When Ba5Te2O11 in No. 12 is calculated with r²SCAN+rVV10, the volume is 16.3 Å³ per atom.
When the YNb3O3(111) surface in No. 221 (alt. termination) is calculated with r²SCAN, the surface energy is 0.90 J/m².
We ran r²SCAN+rVV10 on delafossite AgScO2 in No. 166 and found that its volume is 13.6 Å³ per atom.
When ZrIn2 in I41/amd is calculated with r²SCAN, the formation energy is -0.40 eV per atom. In the lab, it shows a formation enthalpy of -114.6 kJ/mol (298 K, drop solution calorimetry in liquid aluminium).
We ran r²SCAN+rVV10 on the PtP2S6(001) surface in No. 5 and found that its semilocal electron affinity is 5.12 eV and its semilocal ionisation energy is 6.33 eV.
We ran r²SCAN on the RuB2S3(11-22) surface in No. 182 and found that its surface energy is 0.71 J/m².
We ran r²SCAN on Sr2ZnGe2OS6 in No. 113 and found that its calculated band gap is 2.87 eV. Experiment gives Sr2ZnGe2OS6 (P-421m) a band gap of 3.3 eV (tetragonal).
We ran r²SCAN+rVV10 on TlCaI3 in No. 62 and found that its static dielectric constant is 13.2.
When SrTiF6 in No. 166 is calculated with DD-r²SCANH with spin-orbit coupling, the calculated band gap is 9.50 eV.
We ran r²SCAN on Al2O3: α-Al2O3 with 1 O and 1 H added, in charge state −1, structure 527bf9 and found that its energy from the start is -0.15 eV.
We ran HSE06 on orthorhombic La2Ti2O7 in No. 36 and found that its calculated least direct gap is 4.61 eV. In experiments on La2Ti2O7 (P21), the optical gap is 4.0 eV.
When the Br–Ge4–CN slab (ε = −1.5%, ns = 1.9×10¹³ cm⁻²) is calculated with Quantum ESPRESSO (PBE, charged gate), the Stark shift of the gap is 7 meV and the capacitance-equivalent thickness is 1.38 nm.